Calculated properties

Q: What does B3LYP give for CrB-type NiPr?
A: The average volume per atom is 23.3 Å³/atom.
Experimentally, NiPr (Cmcm) has a volume of 22.06 Å³/atom (diffraction).

Q: What does DFT-HSE06 give for A15 PbNb3?
A: The average volume per atom is 18.9 Å³/atom.
In the lab, it shows a volume of 18.30 Å³/atom (diffraction).

Task: estimate the PET-MAD (a learned potential that was trained on r²SCAN), at its own relaxed structure and not DFT's result for monoclinic Hg2SO4 (No. 13).
Answer: average volume per atom 17.0 Å³/atom
Experiment gives it a volume of 16.59 Å³/atom (295 K, diffraction).

Q: What does RPBE give for L12 ZrRh3 (Pm-3m)?
A: The average volume per atom is 15.8 Å³/atom.
Experimentally, it has a volume of 15.06 Å³/atom (diffraction).

Task: estimate the PBE+D3 result for beta-NaBH4 (No. 137).
Answer: average volume per atom 8.6 Å³/atom

Q: What does DFT-r2SCAN give for Cu2ZnGeSe4 (I-4)?
A: The average volume per atom is 21.8 Å³/atom.
In experiments on Cu2ZnGeSe4 (I-42m), the volume is 21.73 Å³/atom (diffraction).

Task: estimate the DFT-r2SCAN result for monoclinic In2Li2GeS6 (No. 9).
Answer: average volume per atom 23.0 Å³/atom
In the lab, it shows a volume of 22.29 Å³/atom (296 K, diffraction).

Task: estimate the vdW-DF3-opt2 result for cubic Ho-Rh compound HoRh2 (No. 227).
Answer: average volume per atom 17.3 Å³/atom
Measurements on it find a volume of 17.06 Å³/atom (diffraction).

Q: What does r²SCAN+D4 give for tetragonal Hf-Au compound HfAu2 (No. 139)?
A: The average volume per atom is 18.2 Å³/atom.

Q: What does rVV10 give for VMoO5 (P4/n)?
A: The average volume per atom is 13.5 Å³/atom.
Experiment gives it a volume of 13.30 Å³/atom (diffraction).

Task: estimate the optB88-vdW result for wurtz-stannite ZnCu2SiS4.
Answer: average volume per atom 18.4 Å³/atom
Measurements on it find a volume of 18.26 Å³/atom (296 K, diffraction).

Task: estimate the DFT (LDA) result for Fe2P-type Pd2Ge.
Answer: average volume per atom 14.3 Å³/atom

Task: estimate the DFT-PBEsol result for 1T-SnSe2 (P-3m1).
Answer: average volume per atom 25.9 Å³/atom
Measurements on it find a volume of 25.74 Å³/atom (diffraction).

Task: estimate the B3LYP result for CuHg(SeO3)2 (P21/c) (remark: it relaxed far from the starting structure).
Answer: average volume per atom 17.9 Å³/atom
As measured, CuHg(SeO3)2 (P21/c) has a volume of 14.51 Å³/atom (293 K, diffraction).

Task: estimate the PBE0 result for hexagonal ytterbium nickel phosphide (Yb2Ni12P7) (No. 174).
Answer: average volume per atom 12.0 Å³/atom
Experimentally, Yb2Ni12P7 (P-6) has a volume of 12.36 Å³/atom (diffraction).

Task: estimate the DFT-PBEsol result for BaLa2In2Se7 (Pbam).
Answer: average volume per atom 26.8 Å³/atom

Q: What does DFT-PBEsol give for trigonal Cs3Sb2Br9 (No. 164)?
A: The average volume per atom is 36.8 Å³/atom.
When Cs3Sb2Br9 (P-3m1) is measured, the volume is 37.80 Å³/atom (diffraction).

Q: What does DFT-PBEsol give for monoclinic CeTl2P2S7 (No. 14)?
A: The average volume per atom is 25.1 Å³/atom.
In the lab, it shows a volume of 25.06 Å³/atom (175 K, diffraction).

Q: What does PBE+D3 give for famatinite-type Cu3SbSe4?
A: The average volume per atom is 22.4 Å³/atom.
Experimentally, it has a volume of 22.59 Å³/atom (diffraction).

Q: What does DFT-PBE give for tetragonal cerium boride (CeB4) (No. 127)?
A: The average volume per atom is 10.5 Å³/atom.
As measured, it has a volume of 10.64 Å³/atom (diffraction).

Task: estimate the optB86b-vdW result for cubic perovskite PbCsCl3.
Answer: average volume per atom 36.0 Å³/atom
In experiments on PbCsCl3 (Pm-3m), the volume is 35.22 Å³/atom (diffraction).

Q: What does DFT (LDA) give for rhombohedral AgAsSe2 (No. 166)?
A: The average volume per atom is 20.0 Å³/atom.
Experiment gives AgAsSe2 (R-3m) a volume of 22.54 Å³/atom (diffraction).

Task: estimate the DFT (LDA) result for Heusler GaNbNi2.
Answer: average volume per atom 12.6 Å³/atom

Task: estimate the DFT-HSE06 result for hexagonal VB2.
Answer: average volume per atom 7.6 Å³/atom
Measurements on it find a volume of 7.93 Å³/atom (295 K, diffraction).